Crystal  Space group  System  Theory  Remark  Result  experiment
HgCd₂S₂Se(112̄0) surface  P3m1  6.4 Å film  DFT-PBE  -  computed Eg (direct) 1.311 eV  -
MoTa(100) surface  Cmmm  11.2 Å film  DFT-PBEsol  -  electronic DOS in a window of about ±0.2 eV centered on the Fermi energy 1.156 states/eV per atom  -
BiK₂SbO₆  R3  -  DFT (LDA)  doubtful  mh* (harmonic average over directions) 4.616 m_e  -
GeTiN2O  P21  -  SevenNet-0 (machine-learned potential)  -  ΔHf -1.24 eV atom⁻¹  -
ordered In₀.₅Ga₀.₅S  P3̄m1  -  r2SCAN+rVV10  -  electron effective mass m* 0.20 m_e  -
AlP  -  (110) film, about 12 Å thick, with Sb for the outermost P  DFT-PBEsol  -  mean nearest-neighbour (NN) spacing 2.386 Å; thickness between the outermost atoms 10.91 Å; substituent–host NN distance in the slab 2.568 Å  -
ZrN  -  (10-10) film, about 8 Å thick, with Ti for the outermost Zr  DFT-PBE  -  computed energy band gap 0.00 eV  -
calcium dicarbide-II  C2/c  -  DFT-r2SCAN  -  a-axis length 6.606 Å; lattice parameter b 4.173 Å; lattice parameter c 7.341 Å; cell angle beta (conventional cell) 106.7 degrees  a = 6.6, b = 4.19, c = 7.31 Å (83 K, on the paper's own axes)
R-Nb2O5  C2/m  (100) surface, 6.4 Å film  RPBE  -  E_vac − E_VBM 5.39 eV  Nb2O5 (phase not stated): ionisation energy = 7.79 eV
Sn₂TiSiO₈  P3m1  -  WC  -  mh* (harmonic average over directions) 3.078 m_e  -
BiSb₃Se₃Te₃  Cm  2D sheet, 2 layers  HSE06@PBE  -  computed Eg (direct) 0.641 eV  -
1T-platinum(IV) selenide  P3̄m1  2D sheet, 2 layers  DFT (LDA)  -  E_vac − E_VBM 5.05 eV  -